A neutral molybdenum-on-tantalum antisite defect in Mo3TaN4 (space group P-3m1) (32-atom cell) was studied in PBE, where its density of states within about 0.4 eV of the Fermi level equals 0.405 states/eV per atom.
TaSi3C4 (space group P3m1) was studied in PBE, where its density of states within about 0.4 eV of the Fermi level equals 0.279 states/eV per atom.
Within LDA, PdAg3Co10 (space group Pm) is found to have a density of states within about 0.4 eV of the Fermi level of 1.051 states/eV per atom, a spin polarisation near the Fermi level of -64.76 % and a largest spin moment on one atom of 1.694 μB.
Indium incorporated on the magnesium sublattice (8-fold site) in ordered LiMg0.75Cd0.25 (space group R-3m) (1 in 12) was studied in r2SCAN, where its density of states within about 0.4 eV of the Fermi level equals 0.341 states/eV per atom.
Within r2SCAN, CSi7 (space group P-4m2) is found to have a density of states within about 0.4 eV of the Fermi level of 0.045 states/eV per atom.
Within r2SCAN, a neutral vanadium-on-silicon antisite defect in VSi2 (space group P3112) (27-atom cell) is found to have a density of states within about 0.4 eV of the Fermi level of 0.448 states/eV per atom.
Experiment gives Fe2B (I4/mcm) an ordered moment of 1.9 μB (tetragonal CuAl2-type, for Fe). Fe2B (space group I4/mcm) was studied in PBE, where its density of states within about 0.4 eV of the Fermi level equals 0.857 states/eV per atom, its spin polarisation near the Fermi level equals -7.75 % and its largest spin moment on one atom equals 1.683 μB.
Within revPBE, a neutral nickel vacancy in NiIr2Si6 (space group C2/m) (36-atom cell) is found to have a density of states within about 0.4 eV of the Fermi level of 0.287 states/eV per atom.
Within rev-vdW-DF2, MoNbS4 (space group Pmma) (remark: doubtful) is found to have a density of states within about 0.4 eV of the Fermi level of 0.460 states/eV per atom.
Antimony incorporated on the arsenic sublattice in rock-salt SnAs (6.25% Sb) was studied in PBEsol, where its density of states within about 0.4 eV of the Fermi level equals 0.364 states/eV per atom.
Ga substituting for Si (site 3 of 4) in HfTiSi4 (space group Amm2) (5% Ga) was studied in r2SCAN+rVV10, where its density of states within about 0.4 eV of the Fermi level equals 0.235 states/eV per atom.
ordered PtTe1.25S0.75 (space group P3m1) was studied in r2SCAN+D3(BJ)-ATM+SOC, where its density of states within about 0.4 eV of the Fermi level equals 0.300 states/eV per atom.
Within r2SCAN, rhodium incorporated on the chromium sublattice in GaCr2AuO4 (space group C2/m) (under -1% of biaxial strain in the (001) plane (on the ordered crystal's own axes), 25% Rh) (remark: not the ground state) is found to have a density of states within about 0.4 eV of the Fermi level of 0.115 states/eV per atom, a spin polarisation near the Fermi level of 17.49 %, a net spin moment of the cell of 8.824 μB and a largest spin moment on one atom of 2.359 μB.
Within PW91, Cu2Al3 (space group R-3m) is found to have a density of states within about 0.4 eV of the Fermi level of 0.325 states/eV per atom.
Mercury incorporated on the indium sublattice (site 1 of 6) in In6PAs3Sb2 (space group P3m1) (16.7% Hg) was studied in PBE+D3(BJ), where its density of states within about 0.4 eV of the Fermi level equals 0.500 states/eV per atom.
GeSiCSn (space group P3m1) (under -3% of biaxial strain in the (0001) plane (on the ordered crystal's own axes)) was studied in PBE, where its density of states within about 0.4 eV of the Fermi level equals 0.116 states/eV per atom.
Within PBEsol, ordered AlW0.5Mo1.5 (space group P2/m) is found to have a density of states within about 0.4 eV of the Fermi level of 0.647 states/eV per atom.
A neutral tantalum-on-niobium antisite defect in NbTa2C3 (space group P-3m1) (24-atom cell) was studied in LDA, where its density of states within about 0.4 eV of the Fermi level equals 0.308 states/eV per atom.
Within PBEsol, Si3C2Ge (space group Imm2) is found to have a density of states within about 0.4 eV of the Fermi level of 0.132 states/eV per atom.
Within LDA, Sn2CuAg5 (space group P21/m) (remark: doubtful) is found to have a density of states within about 0.4 eV of the Fermi level of 0.230 states/eV per atom.
Cd2SeS (space group P4/mmm) was studied in WC (remark: doubtful), where its density of states within about 0.4 eV of the Fermi level equals 0.135 states/eV per atom.
Within RPBE, Te2MoO9 (space group Cmmm) (remark: doubtful) is found to have a density of states within about 0.4 eV of the Fermi level of 0.163 states/eV per atom.
TiTaNbN3 (space group Pmm2) was studied in LDA, where its density of states within about 0.4 eV of the Fermi level equals 0.433 states/eV per atom.
BiAu2In (space group P-6m2) was studied in SCAN, where its density of states within about 0.4 eV of the Fermi level equals 0.353 states/eV per atom.